DFT results

| Formula | Space group | System | Theory | Calculated band gap E_g [eV] | lab value |
|---|---|---|---|---|---|
| monoclinic ZrSn₃Se₈ | Cm, #8 | - | r2SCAN+D3(BJ) | 0.00 | - |
| tetragonal WPt₇ | I4/mmm, #139 | - | HSE06 | 0.00 | - |
| trigonal ordered Cd₀.₃₇₅Zn₀.₆₂₅S₀.₇₅Te₀.₂₅ | P3m1, #156 | - | HSE06 | 1.17 | - |
| WZ InP | - | ε_biax = -0.8% in the (10-10) plane | HSE06 | 1.52 | InP (P63mc): band gap = 1.42 eV (nanostructure, 300 K, photoluminescence) |
| trigonal PdNi₂ | P-3m1, #164 | - | LDA (VWN) | 0.00 | - |
| W2MoGe2Si4 | Fmm2 | +4.5% shear strain between [001] and [100] | LDA | 0.00 | - |
| orthorhombic Sc₂Ti₂BiSb | Cmcm, #63 | - | HSE06 | 0.00 | - |
| orthorhombic La₂OsFeSi₄ | Amm2, #38 | - | AM05 | 0.00 | - |
| SnZrO3 | Amm2 | -0.5% biaxial strain in the (010) plane | DD-r2SCANH | 3.33 | - |
| rocksalt RbH | - | - | HSE06@PBE | 3.86 | band gap = 4.91 eV (powder, optical transmission) |
| tetragonal Y₅NiSe₄ | I4/m, #87 | - | HSE06 | 0.00 | - |
| orthorhombic Au₂GaSn₂ | Cmc2₁, #36 | -1.2% [010] uniaxial strain | HSE06 | 0.00 | - |